First-principles data

RuWTiC [P-6m2] / SCAN / V/N: 12.5 Å3/atom
3R-MoTe₂ [R3m] / rev-vdW-DF2 / V/N: 25.7 Å3/atom; vs experiment: MoTe2 (P63/mmc): volume = 24.96 Å³/atom (diffraction)
InPt₂Zn [Pmm2], (010) plane strained biaxially by +0.5% / MACE-MPA-0 (machine-learned potential) (remark: without LO-TO splitting) / highest Γ-point phonon frequency: 178 cm⁻¹
Bi3SbSe2Te4 [R3m], -0.75% uniaxial strain along [1-100] / r2SCAN+D3(BJ) / average strain perpendicular to the loading direction: 0.253 %
InGa3Te3Se [P3m1], +1.5% biaxial strain in the (0001) plane / PET-OMat-S+D3(BJ) (machine-learned potential) (remark: without LO-TO splitting) / highest Γ-point phonon frequency: 274 cm⁻¹
Au2AsPSe8 [P1] / PBE0-1/3 (remark: doubtful: it includes the strain energy of another functional's geometry) / energy of mixing ΔE_mix (reference states: AuPSe₄ and AuAsSe₄, both in space group P-1): -0.406 meV/atom
AlGaIn₂O₆ [P-6m2], (0001) plane strained biaxially by +0.8% / r²SCAN / total energy per atom referenced to zero strain: 1.517 meV/atom / mean biaxial stress (tension positive): 2.618 GPa
PtTe [R-3m], (0001) plane strained biaxially by +1.6% / optB88-vdW (remark: without LO-TO splitting) / highest Γ-point phonon frequency: 161 cm⁻¹; vs experiment: PtTe (R-3m): highest zone-centre phonon = 185.1 cm⁻¹ (film, Raman)
Be₄Se₃O [P-43m], with the lattice vectors of Be₄S₃O / HSE / theoretical electronic band gap: 2.33 eV
Mg₂SrSe₃ [Immm] / PET-MAD-S 1.6 (machine-learned potential) / enthalpy of formation: -1.71 eV/atom
ordered InAs₀.₈Sb₀.₂ [R3m] / HSE / enthalpy of formation: -0.32 eV/atom
WTiGe [I4mm] / GGA-PBEsol / lowest zone-center optical phonon frequency (negative if imaginary): 175.5 cm⁻¹ / ρ_ph(300 K) in the ab plane: 50.89 uOhm cm / phonon contribution to the c-axis resistivity at 300 K: 30.58 uOhm cm / electron-phonon interaction constant lambda: 0.376 / conduction-electron mean free path at 300 K: 4.561 nm
InB₄NAs₄ [R3m] / B1WC / theoretical minimum direct band gap: 1.066 eV
TiMo3S5Te3 [P3m1] / r2SCAN+D3(BJ) / ρ: 5.881 g/cc / nearest-neighbor distance averaged over all atoms: 2.493 Å / a-axis lattice constant: 3.331 Å / lattice parameter c: 25.82 Å / mean bond length between the Ti site and its 3 nearest neighbours: 2.372 Å
VHfP [P-62m] / GGA-PBEsol / bulk modulus B: 185 GPa
SnZn₂O₄ [I-42m] / RPA@r2SCAN / enthalpy of formation: -1.59 eV/atom
CsRb2MgBr5 [Immm] / GGA-PBEsol / V/N: 36.1 Å3/atom
AlIr [Pm], with the lattice vectors of AgAl / HSE (remark: doubtful: the average over energy may be far from the value at the Fermi level itself, and can even change the other way) / mean density of states in a window of roughly ±0.2 eV centred on E_F: 0.218 states/eV per atom
Hf3ZrS8 [P2/m] / HSE / V/N: 22.1 Å3/atom
In₄CN₂O [I-42m] / PET-OMAD-S (machine-learned potential) / V/N: 15.9 Å3/atom
Mo₂HfWS₈ [P-6m2] / r2SCAN+D3(BJ)-ATM / V/N: 19.1 Å3/atom
Sn₄AgCo [P4/mmm] / HSE03 / lowest zone-center optical phonon frequency (negative if imaginary): 44.58 cm⁻¹
LaCu2Al3 [P6/mmm] / r²SCAN / enthalpy of formation: -0.49 eV/atom
GeSiC₃ [R-3m] / SCAN / theoretical minimum direct band gap: 0.880 eV
Al₃NiRu₂ [P-3m1] / HSE12s / V/N: 12.5 Å3/atom
NiNdSi₃ [I4mm] / r²SCAN / enthalpy of formation: -0.60 eV/atom
Ti6AlSb2 [P-62m] / vdW-DF-C09 (remark: doubtful: it includes the strain energy of another functional's geometry) / enthalpy of formation: -0.40 eV/atom
TeSe₂ [C2], (010) plane strained biaxially by -1.5% / rev-vdW-DF2 / total energy per atom referenced to zero strain: 2.700 meV/atom / mean biaxial stress (tension positive): -1.045 GPa
Ge₃S₄Te₂ [P-3m1], with the lattice vectors of Hf₃S₄Te₂ / rVV10 / mean density of states in a window of roughly ±0.2 eV centred on E_F: 0.672 states/eV per atom
BeNaSb [P-6m2] / HSE / theoretical minimum direct band gap: 2.005 eV / reciprocal of the direction-averaged inverse hole effective mass: 0.382 mₑ
Cu₄PdAs [F-43m] / r²SCAN (remark: without LO-TO splitting) / highest Γ-point phonon frequency: 353 cm⁻¹
GeSb2Te4 [R3m], +2% biaxial strain in the (0001) plane / rVV10 / total energy per atom referenced to zero strain: 5.378 meV/atom / mean biaxial stress (tension positive): 1.266 GPa